## GdNbO4 (space group C2/c, no. 15)
r2SCAN+rVV10 results
modulus of rigidity: 64 GPa
tensile modulus: 168 GPa

## KNaGe2H6 (space group Cm, no. 8)
DFT-r2SCAN results
modulus of rigidity: 6 GPa
tensile modulus: 16 GPa

## KAl(CO3)2 (space group R-3, no. 148)
DFT-r2SCAN results
modulus of rigidity: 40 GPa
tensile modulus: 100 GPa

## Tl2CuSbSe3 (space group P2_13, no. 198)
r2SCAN+rVV10 results
modulus of rigidity: 12.7 GPa
tensile modulus: 33.9 GPa

## MnFePt2 (space group P4/mmm, no. 123)
DFT-r2SCAN results
modulus of rigidity: 88 GPa
tensile modulus: 229 GPa

## RbNa3Pt2C4 (space group P-3m1, no. 164)
r2SCAN+rVV10 results
modulus of rigidity: 22 GPa
tensile modulus: 58 GPa

## MnBe4Si (space group F-43m)
DFT-r2SCAN results
modulus of rigidity: 101 GPa
tensile modulus: 246 GPa

## Sc3ZnB4 (space group Pmmm, no. 47)
DFT-r2SCAN results
modulus of rigidity: 114.3 GPa
tensile modulus: 269 GPa

## GdIr3B2 (space group P6/mmm)
DFT-r2SCAN results
modulus of rigidity: 141.4 GPa
tensile modulus: 360 GPa

## Fe4Al3CrO12 (space group R3, no. 146)
r2SCAN+U results
modulus of rigidity: 118.6 GPa
tensile modulus: 304 GPa

## BaAuSi (space group P6_3/mmc, no. 194)
DFT-r2SCAN results
modulus of rigidity: 26 GPa
tensile modulus: 68 GPa

## RbBeP (space group P6_3/mmc, no. 194)
r2SCAN+rVV10 results
modulus of rigidity: 36.7 GPa
tensile modulus: 87.8 GPa

## AlSi7 (space group I-42m)
DFT-PBE results
modulus of rigidity: 28 GPa
tensile modulus: 76 GPa

## GdAl2Si2C4 (space group P-3m1)
DFT-r2SCAN results
modulus of rigidity: 135 GPa
tensile modulus: 326 GPa

## FeB-type ZrGe
DFT-PBE results
modulus of rigidity: 71 GPa
tensile modulus: 179 GPa

## CsIr2Ga2 (space group I4/mmm, no. 139)
DFT-r2SCAN results
modulus of rigidity: 36 GPa
tensile modulus: 96 GPa

## TiMoAl6 (space group P4/mmm, no. 123)
DFT-r2SCAN results
modulus of rigidity: 106 GPa
tensile modulus: 251 GPa

## InTe-II
r2SCAN+rVV10 results
modulus of rigidity: 16 GPa
tensile modulus: 42 GPa

## K2PtBi2 (space group Cmcm, no. 63)
r2SCAN+rVV10 results
modulus of rigidity: 10 GPa
tensile modulus: 25.5 GPa

## D011 NiAl3
DFT-r2SCAN results
modulus of rigidity: 74 GPa
tensile modulus: 186 GPa
experiment: Young's modulus 138 GPa (single crystal, whisker, along its axis, median)

## AlB2-type MgB2 (space group P6/mmm)
DFT-r2SCAN results
modulus of rigidity: 128 GPa
tensile modulus: 300 GPa
experiment: shear modulus 115.3 GPa (ceramic, resonant ultrasound spectroscopy), Young's modulus 385 GPa (single crystal, 60 mN load, inclusion grains in sintered sample, nanoindentation)

## HfW3O8 (space group P3m1, no. 156)
DFT-r2SCAN results
modulus of rigidity: 119 GPa
tensile modulus: 301 GPa

## Ti3Re3GeSi2 (space group P-62m)
DFT-r2SCAN results
modulus of rigidity: 128 GPa
tensile modulus: 325 GPa

## MgSn2F6 (space group P-1)
DFT-r2SCAN results
modulus of rigidity: 9.4 GPa
tensile modulus: 22.9 GPa

## NaTlTe2 (space group P6_3/mmc, no. 194)
r2SCAN+rVV10 results
modulus of rigidity: 7 GPa
tensile modulus: 18.8 GPa

## LiBO2 (space group Pna2_1, no. 33)
DFT-r2SCAN results
modulus of rigidity: 123 GPa
tensile modulus: 298 GPa

## Rb3AlO3 (space group C2/m)
r2SCAN+rVV10 results
modulus of rigidity: 15 GPa
tensile modulus: 42 GPa

## GaNbTe (space group I4/mmm, no. 139)
DFT-r2SCAN results
modulus of rigidity: 31 GPa
tensile modulus: 75 GPa

## Be2MnN2 (space group C2/c, no. 15)
DFT-PBE results
modulus of rigidity: 104.2 GPa
tensile modulus: 259 GPa

## WIr3 (space group Pm-3m)
DFT-r2SCAN results
modulus of rigidity: 224 GPa
tensile modulus: 562 GPa

## AgBiS2 (space group R-3m)
DFT-r2SCAN results
modulus of rigidity: 18 GPa
tensile modulus: 51 GPa

## TlWF7 (space group R3)
r2SCAN+rVV10 results
modulus of rigidity: 9 GPa
tensile modulus: 25 GPa